DFT results

1. K2TaNbO6 [P4/mmm]: HSE06@PBE calculated direct band gap 3.866 eV
2. GaAlO3 [R-3, rhombohedral], -3% [11-20] uniaxial strain, lateral dimensions fixed: GGA-PBE average nearest-neighbor distance 1.870 Å, distance from aluminum to the closest atom in its first coordination shell 1.851 Å, maximum first-shell Al–neighbour separation r_max 1.968 Å
3. ordered Hf0.75Zr0.25S1.25Se0.75 [Cm, monoclinic], -1% (100) biaxial strain: r²SCAN+D3(BJ) cell volume per atom 23 Å^3/atom
4. NiSnSe [P2_13, cubic]: GGA-PBE cell volume per atom 19 Å^3/atom
5. Ti4NbN5 [Immm]: PET-OMat-S (machine-learned potential) cell volume per atom 10 Å^3/atom
6. Pb3ZrTi2O9 [Pmm2, orthorhombic], +2% (100) biaxial strain: PET-MAD-S 1.6 (machine-learned potential) strain energy 5.035 meV per atom, avg. in-plane stress (+ = tension) 2.827 GPa
7. wurtzite AlAs, -1% (10-10) biaxial strain: AM05 cell volume per atom 23 Å^3/atom [measured: unstrained AlAs (F-43m): volume 22.67 Å³/atom (diffraction)]
8. rock-salt ScP [Fm-3m], at 4 GPa: GGA-PBE N(E) within ~0.2 eV of E_F 0.128 states/eV per atom
9. ordered Ge0.5Si0.5O2 [Cmmm, orthorhombic], uniaxial [100] strain of +1.5%: GGA-PBEsol maximum first-shell Si–neighbour separation r_max 1.831 Å, average transverse strain -0.176 %
10. layered perovskite K2NiF4: rSCAN (remark: not the ground state; doubtful: it includes the strain energy of another functional's geometry) ΔE_f -2.7 eV atom⁻¹
11. ordered SnS0.5Se1.5 [Pm, monoclinic], +2.4% [001] uniaxial strain, lateral dimensions fixed: LDA (remark: doubtful: the k-points may have missed a band edge, or a crossing of bands) calculated direct band gap 0.576 eV
12. WSiC2 [P6_3mc, hexagonal]: r²SCAN cell volume per atom 12 Å^3/atom
13. Li2NiW2O8 [P-1, triclinic], +1% (010) biaxial strain: GGA-PBE maximum first-shell W–neighbour separation r_max 2.293 Å, perpendicular strain ε_⊥ along the (010) normal -0.672 %
14. Ba2TiSnO6 [P4/mmm, tetragonal], +3% (001) biaxial strain: PBEsol0 calculated direct band gap 4.063 eV
15. antifluorite Li2Se: GGA-PBEsol calculated direct band gap 3.367 eV
16. L10 PdZn [P4/mmm, tetragonal], uniaxial [100] strain of -2%: GGA-PBEsol wavenumber of the lowest-lying optical phonon at the Brillouin zone centre (negative if imaginary) 176.8 cm^-1
17. ordered Ta0.25Nb0.75Co2 [P-4m2, tetragonal], -3% (001) biaxial strain: LDA cell volume per atom 12 Å^3/atom
18. LuGaO3 [P6_3/mmc, hexagonal]: GGA-PBEsol ΔE_f -2.7 eV atom⁻¹
19. rutile HfO2, +0.8% (001) biaxial strain: GGA-PBEsol perpendicular strain ε_⊥ along the (001) normal -0.499 %
20. wurtzite GaN [P63mc]: LDA cell volume per atom 11 Å^3/atom [measured: volume 11.52 Å³/atom (diffraction)]
21. Ta3V3Sb2 [Pmm2, orthorhombic]: GGA-PBE ΔE_f -0.1 eV atom⁻¹
22. TaVMoC2 [R3m, rhombohedral], uniaxial [1-100] strain of +3%: GGA-PBE N(E) within ~0.2 eV of E_F 0.664 states/eV per atom, strain energy 10.40 meV per atom, uniaxial tensile stress (negative in compression) 9.710 GPa
23. TiTaCoAl [Pmmm, orthorhombic]: PET-OMat-S (machine-learned potential) bulk elastic modulus 150 GPa
24. 1T-ZrSe2 [P-3m1]: GFN1-xTB (tight binding) (remark: doubtful: it relaxed to a cell whose proportions differ from the given one's by over 8%) bulk elastic modulus 41 GPa